Simulation summary

When ZnIn2SeS3 (Cm) is calculated with DFT (r2SCAN), the volume is 25.1 Å³ per atom. When Ag2CdSiS2Te2 (Fmm2) is calculated with PET-OMAD-S (machine-learned potential), the volume is 25.8 Å³ per atom. When triclinic In2Ga2Al2SbAs5 (No. 1) is calculated with hybrid DFT (HSE06), the volume is 25.6 Å³ per atom. When YC2 (I4/mmm) is measured, the volume is 13.95 Å³/atom (diffraction). When tetragonal YC2 is calculated with HISS, the volume is 13.8 Å³ per atom.